Simulation summary

In5GaAl2Sb8 [Cm] / PET-OMat-S (machine-learned potential) (remark: doubtful: it relaxed to a cell whose proportions differ from the given one's by over 8%) / volume per atom: 26.8 Å³/atom
Hf5Zr3Pt2Cu2 [Cm], at 3 GPa / PBEsol / volume per atom: 18.4 Å³/atom
stannite-type Cu2ZnSiS4, under biaxial strain of +1.6% in the (110) plane / LDA / strong-absorption onset (α = 10 μm⁻¹): 2.502 eV / optical reflectivity at a wavelength of 589 nm: 28.20 % / n at 589 nm: 3.243 / extinction coefficient k at 589 nm: 0.255 / n at 193 nm: 2.487 / extinction coefficient k at 193 nm: 2.016
scheelite YNbO4 / PBEsol / ΔE_f: -3.28 eV per atom
chalcopyrite ZnSnAs2, +0.8% uniaxial deformation along [110] / HSE06 / computed band gap: 0.66 eV [lab value: unstrained ZnSnAs2 (I-42d): band gap = 0.7 eV (polycrystal, thermal gap from Arrhenius slope of high-temperature conductivity)]
CaIn2GeCl6 [R3] / HSE06 (remark: doubtful) / hole eff. mass (directional harmonic avg.): 2.583 m0
ordered InP0.875Sb0.125 [P-4m2, no. 115] / LDA / computed direct band gap: 0.209 eV
Fe3Pd3Pt2Ni2 [Pm], +3.6% shear strain between [100] and [010] / EAM (force field) / energy relative to the unstrained structure: 4.001 meV/atom / shear stress τ: 2.768 GPa
ordered Sn0.375Ge0.625 [R3m, no. 160] / GFN1-xTB (tight binding) / volume per atom: 27.6 Å³/atom
Ta2Ir5RuC4 [I4/mmm, no. 139] / MACE-MPA-0 (machine-learned potential) / lowest Γ-point phonon frequency excluding acoustic modes (imaginary reported as negative): -249.5 cm-1
La2GeBr2 [P-3m1, no. 164] / rev-vdW-DF2 / CBM effective mass: 0.31 m0
BaZrPd2Sb2 [P-3m1, no. 164], under biaxial strain of -1.5% in the (0001) plane / SCAN / electronic DOS in a window of about ±0.2 eV centered on the Fermi energy: 0.456 states/eV per atom